Calculated properties

GGA-PBEsol run on CdCa6Sr (P4/mmm), under biaxial strain of +0.8% in the (001) plane finished: lattice strain perpendicular to the (001) planes = -1.206 %
HSE run on SnMnSe3 (R3), uniaxial strain ε = +1% along [0001] finished: calculated E_g = 0.0 eV
GGA-PBEsol run on FePtNi (P3m1) finished: average DOS within approximately ±0.2 eV of the Fermi level = 0.888 states/eV per atom, ⟨v_F⟩ = 3.964 10⁵ m/s, degree of spin polarisation around E_F = -58.45 %, highest spin moment of any atom = 2.841 μB
WC run on FeCoPtNi (Pmmm), -0.75% biaxial strain in the (001) plane finished: average DOS within approximately ±0.2 eV of the Fermi level = 0.703 states/eV per atom, ⟨v_F⟩ = 3.475 10⁵ m/s, degree of spin polarisation around E_F = -47.45 %, highest spin moment of any atom = 2.912 μB
GGA-PBEsol run on Sn2GeSe3 (P-3m1), +3% biaxial strain in the (10-10) plane finished: atomic volume = 25 Å³/atom
GGA-PBEsol run on Ti2Pb2P3F3 (Pmmm), under biaxial strain of -1.5% in the (001) plane finished: atomic volume = 17 Å³/atom
GGA-PBEsol run on FeCoCu (P3m1) (remark: doubtful) finished: magnetic moment per atom = 1.2 μB/atom
rev-vdW-DF2 run on SnPd2Li (Fm-3m) finished: bulk elastic modulus = 105 GPa
MACE-MPA-0 (machine-learned potential) run on GaPbO2 (P63/mmc) (remark: without LO-TO splitting) finished: top zone-centre optical mode = 737 cm-1
GGA-PBEsol run on WCaBa2O6 (Fm-3m) finished: atomic volume = 15 Å³/atom; vs measured: WCaBa2O6 (I4/m): volume = 14.76 Å³/atom (diffraction)
rVV10 run on Zr3CN2 (P-3m1) finished: atomic volume = 13 Å³/atom
r²SCAN run on PtNiSi2 (Pmn21), +1.5% uniaxial strain along [010], other dimensions held finished: average DOS within approximately ±0.2 eV of the Fermi level = 0.258 states/eV per atom
GGA-PBEsol run on In3Pt2 (P-3m1) finished: average DOS within approximately ±0.2 eV of the Fermi level = 0.226 states/eV per atom, free-carrier plasma energy averaged over all directions = 5.230 eV, basal-plane Drude plasma energy ħω_p = 5.711 eV, ω_p ∥ c = 4.100 eV, direction-averaged ρλ = 18.37 10⁻¹⁶ Ω m², ρλ perpendicular to the c-axis = 15.67 10⁻¹⁶ Ω m²
PBE+D3(BJ) run on WMo3S2Se6 (Cm), -4.5% biaxial strain in the (100) plane, other dimensions held (remark: doubtful) finished: orientationally averaged effective hole mass (harmonic average) = 1.543 m_0
GFN1-xTB (tight binding) run on GaIn2P2As (P3m1) finished: atomic volume = 25 Å³/atom
PET-OMAD-S (machine-learned potential) run on PbSnGeSi (Pmm2), under biaxial strain of +3% in the (001) plane finished: atomic volume = 30 Å³/atom
HSE06+D3(BJ) run on ordered Cd0.2Hg0.2Zn0.6Te (Cc) finished: calculated E_g = 1.5 eV
GGA-PBE run on ideal beta-cristobalite SiO2, uniaxial strain ε = -1.2% along [001] finished: conduction-band effective mass = 0.59 m_0; vs measured: SiO2 (amorphous): electron mass = 0.5 m_e (film, tunnelling effective mass, thermally grown thin oxide, Fowler-Nordheim tunnelling)
r²SCAN run on Th3B2C3 (P2/m), +2% strain along [001], no Poisson relaxation finished: mean nearest-neighbour distance = 2.079 angstrom, d_min(Th–first shell) = 2.571 angstrom, longest Th–neighbour distance in the first coordination sphere = 3.110 angstrom
LDA (VWN)+U run on NiCoF4 (Cmmm), under biaxial strain of +2.4% in the (001) plane finished: highest spin moment of any atom = 2.736 μB
GGA-PBEsol run on ordered W0.25Mo0.75 (C2/m), under biaxial strain of -1% in the (010) plane finished: atomic volume = 15 Å³/atom
PBE0@PBE run on CdZnSe2 (P3m1), +0.5% uniaxial strain along [0001] finished: calculated E_g = 2.3 eV; vs measured: unstrained CdZnSe2 (alloy, F-43m): band gap = 2.1 eV (experimental value quoted from Adachi's 2009 compilation)
PET-OMat-S+D3(BJ) (machine-learned potential) run on Al2GaYN4 (P3m1), uniaxial strain ε = -1% along [0001] finished: atomic volume = 12 Å³/atom
GGA-PBE run on Al2ScLaO6 (P-3m1) finished: conduction-band effective mass = 0.41 m_0
MACE-MPA-0 (machine-learned potential) run on MgHg4S5 (I-4m2), on the lattice of CdHg4S5 finished: bulk elastic modulus = 44 GPa
GGA-PBE run on PbCdMg10 (P-62m) finished: calculated E_g = 0.0 eV
GGA-PBEsol run on Al3CuPtRu (Pmmm) finished: formation energy = -0.3 eV per atom
GGA-PBEsol run on α-Ge3N4 finished: bulk elastic modulus = 174 GPa; vs measured: bulk modulus = 178 GPa (α)
GGA-PBE run on HfSi2O6 (C2) finished: bulk elastic modulus = 28 GPa
GGA-PBE run on TiSiC2 (P3m1) finished: mass per unit volume = 3.504 g/cc, mean nearest-neighbour distance = 1.936 angstrom, unit-cell parameter a = 3.205 angstrom, c-axis lattice parameter = 15.98 angstrom, mean distance d_avg of the 4 nearest atoms from the Ti site = 2.024 angstrom
GGA-PBE run on ZnPbTe2 (R3m), same cell size and shape as HgZnTe2 (remark: doubtful) finished: average DOS within approximately ±0.2 eV of the Fermi level = 0.070 states/eV per atom
PET-MAD-S 1.6 (machine-learned potential) run on HfY2GeO7 (Cm), at p = 7.5 GPa finished: atomic volume = 12 Å³/atom